Computed values

HSE06 gives scheelite-type LuVO4 (I41/a) a computed energy band gap of 4.1 eV. Experimentally, LuVO4 (I41/amd) has a band gap of 3.87 eV (luminescence excitation spectra).
r2SCAN predicts that Mg3CdZn3O7 (R3m) ((0001)-plane biaxial strain: +1.2%) has a computed energy band gap of 1.1 eV.
revTPSS predicts that Bi5GeS4 (I4/m) has a computed energy band gap of 0.0 eV.
LDA gives Y2MnZrS6 (R3) (spins up-up-down) a computed energy band gap of 0.7 eV.
HSE06+D3(BJ) gives VSn2Se6 (C2/m) a computed energy band gap of 0.0 eV.
PBEsol predicts that Cd4Cu2S5O (C2/m) (under 10 GPa) has a computed energy band gap of 0.0 eV.
LDA predicts that rhombohedral perovskite KNbO3 (+2% equibiaxial strain in (10-10), other strain components zero) has a computed energy band gap of 2.3 eV.
HSEsol gives TiTaCo5Pt (Pmm2) a computed energy band gap of 0.0 eV.
HSE06 gives As2S2Te (I4/mmm) (lattice parameters set to Sb2S2Te values) a computed energy band gap of 0.0 eV.
r2SCAN predicts that SbIr7 (Fm-3m) has a computed energy band gap of 0.0 eV.
HSE12s gives TiOsFeAl (F-43m) (+3.6% biaxial strain in the (001) plane, other dimensions held) a computed energy band gap of 0.0 eV.
rMS-RPBEl gives Ti3AuIn2 (P4/mmm) a computed energy band gap of 0.0 eV.
PBEsol0 gives ordered PbSn3Se3.5S0.5 (Cm) a computed energy band gap of 1.4 eV.
PBEsol+SOC gives UFe4Si4 (I4/m) (+3.6% biaxial strain in the (001) plane, other dimensions held) (remark: not the ground state) a computed energy band gap of 0.0 eV.
HISS predicts that UPt2Al3 (P6/mmm) (remark: not the ground state) has a computed energy band gap of 0.0 eV.
HISS predicts that MgPd5Cu2 (I4/mmm) has a computed energy band gap of 0.0 eV.
HSE06 gives Ba4Si3O10 (I4/mmm) a computed energy band gap of 4.0 eV.
PBEsol gives TaMoAsBi (Imm2) a computed energy band gap of 0.0 eV.
HSE06 gives SrCuMn2F8 (Cmmm) (lattice parameters set to SrCuFe2F8 values) (remark: doubtful) a computed energy band gap of 2.2 eV.
r2SCAN gives Mg2Hg2SSe3 (R3m) a computed energy band gap of 0.4 eV.
HSE06 predicts that ZnS (P3m1) has a computed energy band gap of 3.3 eV. As measured, ZnS (sphalerite, F-43m) has a band gap of 3.7 eV (0 K).
PBEsol gives Pb2CuO2ClBr (I4mm) a computed energy band gap of 0.0 eV.
B1WC predicts that AgAuZnSiS4 (I-4) ((001)-plane biaxial strain: +2%) has a computed energy band gap of 1.8 eV.
LDA (VWN) gives MoTe2 (P-6m2) a computed energy band gap of 0.8 eV. Measurements on MoTe2 (phase not stated) find a band gap of 1.0 eV (bulk).